orthorhombic Cd3CoS4 in #38, neutral vacancy on the Co sublattice, relative to the pure elements, supercell of 32 atoms by MACE-MPA-0 (machine-learned potential) => formation enthalpy 1.13 eV
orthorhombic ordered CuIn0.5Al1.5 in #42, (110) facet, film 6.5 angstroms in thickness by DFT (PBE) => work function Φ 4.21 eV
SnBiSbTe4 in R3m, sheet, 2 layers by rev-vdW-DF2 (remark: doubtful) => IP 5.03 eV
tetragonal thorium oxysulfide (ThOS) in #129, (100) facet, film 3.9 angstroms in thickness by hybrid DFT (HSE06) => IP 7.19 eV
MoGeSi in Pnma, (100) surface, 12.4 Å film by DFT (PBE) => N(E) within ~0.2 eV of EF 0.428 states/eV per atom
tetragonal TiAu2 in #139, (110) facet, film 4.8 angstroms in thickness by DFT (PBEsol) => mean nearest-neighbour distance 2.703 Å, height difference between the highest and lowest nuclei in the film 2.531 Å, minimum distance between any two atoms 2.703 Å
orthorhombic bismuth antimonate (BiSbO4) in #65, neutral vacancy on the O sublattice (2-fold site), 24-site supercell by DFT (r2SCAN) => average nearest-neighbor outward relaxation at the defect site 0.162 Å, largest displacement of a host atom 0.486 Å
hexagonal silicon carbide (SiC) in #187, atomically thin sheet, 3-layer by rev-vdW-DF2 => mean nearest-neighbour distance 1.787 Å, geometric thickness (center to center of the outermost atoms) 6.659 Å, average interlayer distance d 3.324 Å
trigonal molybdenum sulfide selenide (MoSeS) in #164, Bi at the Mo position (next to 6 Se), doped with 8.33% bismuth by PBE+D3(BJ) => lattice parameter a 3.251 Å, c lattice constant 24.85 Å, ⟨d⟩ from the doped site to its 6 NNs 2.794 Å, volume change per atom 2.877 %
orthorhombic dimolybdenum carbide (Mo2C) in #60 by optB88-vdW => N(E) within ~0.4 eV of EF 0.589 states/eV per atom
Si4H, atomically thin sheet, Br substituted for the outermost H atoms by DFT (PBE) => CBM depth below vacuum 4.48 eV
orthorhombic ordered Ta0.5Nb0.5As0.5P0.5 in #44, (010) facet, film 6.8 angstroms in thickness by optB88-vdW => N(E) within ~0.2 eV of EF 0.615 states/eV per atom
W3SiGe5 in Fmm2 by DFT (PBE) => N(E) within ~0.4 eV of EF 0.256 states/eV per atom, E_mix (ref. WSi2 and WGe2, both I4/mmm) 14.24 meV atom⁻¹
orthorhombic PdNiGeSi in #25 by PET-OMat-S (machine-learned potential) (remark: without LO-TO splitting) => top zone-centre optical mode 275 cm^-1
Zr5CN4 in I4/mmm by DFT (PBE) (remark: without LO-TO splitting) => top zone-centre optical mode 541 cm^-1
rhombohedral ordered Ga0.2Al0.8As0.6Sb0.4 in #160, (11-20) facet, film 6.3 angstroms in thickness by DFT-LDA (remark: doubtful: it includes the strain energy of another functional's geometry) => surface energy γ 0.80 J/m2
cubic FeCo in #221 by DFT (PBE) => maximum spin magnetic moment on a single atom 2.635 Bohr magnetons; vs expt.: ordered moment 2.9 μB (for Fe)
spinel zinc indate, neutral interstitial Cu atom, relative to the pure elements, supercell of 28 atoms by DFT (r2SCAN) (remark: doubtful: it includes the strain energy of another functional's geometry) => formation enthalpy 2.49 eV
cubic copper (Cu) in #225, (001) facet, film 5.5 angstroms in thickness by DFT (PBE) => mean nearest-neighbour distance 2.538 Å, height difference between the highest and lowest nuclei in the film 3.544 Å, minimum distance between any two atoms 2.538 Å
monoclinic Ta2PdS6 in #12 by PBE+D3(BJ) => lattice parameter a 11.58 Å, unit cell dimension b 3.247 Å, c lattice constant 9.850 Å; vs expt.: a = 11.787, b = 3.272, c = 9.971 Å (diffraction, on the paper's own axes)
rhombohedral MgAu2PbSn2 in #160, Bi at the Pb position, site fraction 1/4 by DFT (PBEsol) => substitution energy E_sub 0.02 eV
trigonal Cd4Hg2SeS5 in #156 by DFT (PBEsol) => K0 59 GPa
monoclinic ordered WTe0.5S0.5Se in #6 by DFT (r2SCAN) => orientationally averaged effective hole mass (harmonic average) 0.893 m_0
trigonal Zr3CN2 in #164, Ta at the Zr position (next to 6 N), site fraction 1/12 by optB88-vdW => N(E) within ~0.4 eV of EF 0.296 states/eV per atom